DFT results

ZrNb2WSe8 (space group Pmm2) | r2SCAN+rVV10 | electronic density of states near the Fermi level (within about 0.4 eV): 0.526 states/eV per atom
MgY2GaO (space group P4/mmm, tetragonal) | r2SCAN | electronic density of states near the Fermi level (within about 0.2 eV): 0.605 states/eV per atom
trirutile-type MgBi2O6, +1.5% uniaxial strain along [110] | HSE06 | calculated energy gap: 1.01 eV [lab value: unstrained MgBi2O6 (P42/mnm): optical gap = 1.8 eV (diffuse reflectance)]
Rb2SnBr2I2 (space group I4/mmm) | HSE06 | elastic Debye temperature θ_D: 116.5 K
Fe4IrCoSi2 (space group P-4m2) | LDA (remark: doubtful) | magnetocrystalline anisotropy energy (MAE, easy axis positive): -0.091 meV/atom | MAE per unit volume (positive for easy-axis anisotropy): -1.337 MJ/m³
As2Se3 (space group C2/m), -2% uniaxial strain along [010] | rev-vdW-DF2 | strain-induced change in total energy: 2.677 meV/atom | applied uniaxial stress (σ > 0 for tension): -1.792 GPa
Sc2CF2 (space group P-3m1, trigonal) | rVV10 | formation energy from the elements: -2.57 eV atom⁻¹
Ti3Cu5 (space group P4/mmm) | PBEsol | volume: 13.2 Å3/atom
MoS2 (space group P-6m2) | B3PW91 | calculated energy gap: 1.97 eV
Cu3CaTe4 (space group P-43m, cubic) | PBEsol | volume: 24.6 Å3/atom
1T-palladium diselenide, -2.4% uniaxial strain along [0001] | PBEsol | volume: 19.0 Å3/atom [lab value: unstrained PdSe2 (Pbca): volume = 21.20 Å³/atom (diffraction)]
Mo2Ru7Co3 (space group Pm, monoclinic) | HSE06 | calculated energy gap: 0.00 eV
BeHg3SeTe3 (space group Amm2, orthorhombic) | B3PW91 | calculated minimum direct energy gap: 0.841 eV | median optical excitation energy: 4.313 eV
TiSnSe4O12 (space group P-1, triclinic) | r2SCAN | electron effective mass: 2.48 m_0
ScCr2Si2 (space group I4/mmm, tetragonal), on the lattice of SmCr2Si2 | TASK (remark: doubtful) | net magnetic moment μ: 1.24 Bohr magnetons per atom
C19H14F6N2 (space group P-1, triclinic), at 1.5 GPa | HSE06+D3 | volume: 9.2 Å3/atom [lab value: C19H14F6N2 (P-1) at ambient pressure: volume = 10.38 Å³/atom (90 K, diffraction)]